Formula  Space group  Case  Functional  Remark  Result
FeB4O7  Fdd2  -  r2SCAN+U  the magnetic order is undecided  largest site-resolved magnetic moment 3.47 Bohr magnetons; magnetization 0.50 T
Mg3Te2Se  Cmc21  (110) surface  r2SCAN+rVV10  -  surface energy σ 0.5 J/m^2
BaPa₂P₄  I4̄2d  -  PBEsol  -  shear modulus μ 49 GPa; Young's modulus (Y) 125 GPa
Cs₂CaO₂  Ibam  (121) surface  r2SCAN+rVV10  -  surface energy σ 0.5 J/m^2
AgAlSiS₄  I4̄  (100) surface, slab: large  the study of adsorption in HSE06+D4 (starting from r2SCAN's structures)  -  E_ads of CO (HSE06+D4) -0.78 eV
ZnTa2O6  Pbcn  (010) surface  r2SCAN  -  surface energy σ 1.1 J/m^2
Tl₂Si₄O₉  P6₃/m  -  HSE06  -  theoretical lowest direct bandgap 4.48 eV
TaV₂In₂C₂  P3̄m1  -  PBEsol  -  enthalpy of formation -0.4 eV per atom
MgFePd2  I4/mmm  (112) surface, slab: large  r2SCAN  -  meta-GGA (r2SCAN) adsorption energy for *C 2.99 eV; meta-GGA (r2SCAN) adsorption energy for *O -0.62 eV; E_ads(C) − E_ads(O) (r2SCAN) 3.61 eV
Cu(HCO3)(NO3)  Pmn21  -  r2SCAN+U+rVV10  -  largest site-resolved magnetic moment 0.72 Bohr magnetons; magnetization 0.00 T; E(lowest non-FM order) − E(FM) -14.9 meV per magnetic atom
rock-salt YO  -  -  r2SCAN  -  bulk modulus 155 GPa
Mn₂Si  P4/nmm  -  r2SCAN  -  shear modulus μ 95 GPa; Young's modulus (Y) 235 GPa
HoRu₂B₂  Fddd  -  r2SCAN  -  cell volume per atom 14 Å3/atom
HfO2  Pbca  pH: 7  a Pourbaix diagram (r2SCAN, with tabulated energies of ions and oxides)  -  Pourbaix decomposition energy at pH 7 and 1.23 V 0.00 eV per atom; proportion of atoms other than O and H forming aqueous or gaseous species at 1.23 V and pH 7 0.00 %; volume ratio of oxygen-containing solid products to the parent phase at pH 7 and 1.23 V 0.0
Ca₃(AsO₄)₂  C2/c  -  r2SCAN  -  theoretical lowest direct bandgap 4.72 eV
MgHfZrCN₂  P3m1  (011̄3) surface  r2SCAN  -  surface energy σ 1.7 J/m^2
Hg2ZnSe3  Cc  -  r2SCAN+rVV10  -  theoretical bandgap 0.0 eV
Ta₅W₁₇GeSb  P4mm  -  r2SCAN  -  particle elongation (Gibbs–Wulff construction) 1; flatness of the equilibrium crystal shape 1.04; Wulff area ratio A_{hkl}/A_total for the dominant form 21 %; average surface energy γ_avg of the Wulff particle 2.93 J/m^2; energy of formation of a 5 nm nanocrystal 0.438 eV per atom; sphericity Ψ of the equilibrium particle shape 0.96
TbGa₃  Pm3̄m  -  r2SCAN  4f moments left out  net magnetic moment μ 0.0 μB/atom
SrB2S4  P21/c  -  r2SCAN  -  enthalpy of formation -1.1 eV per atom
TaCo₂Ir  I4/mmm  -  r2SCAN  -  cell volume per atom 13 Å3/atom
Ru₄GaGe₃  Im3̄m  -  r2SCAN  -  enthalpy of formation -0.3 eV per atom
InGaS₂  R3m  -  HSE06  -  theoretical lowest direct bandgap 2.39 eV; theoretical fundamental gap including spin–orbit effects 2.37 eV; calculated density 3.83 g cm⁻³; energy relative to competing phases 36 meV per atom
Ba₄HfTiSe₄S₄  Cmmm  -  the study of doping limits (r2SCAN, against HSE06's band edges)  -  p-type pinning level E_pin − E_VBM 0.36 eV; depth of the n-type pinning level below the bottom of the conduction band -0.94 eV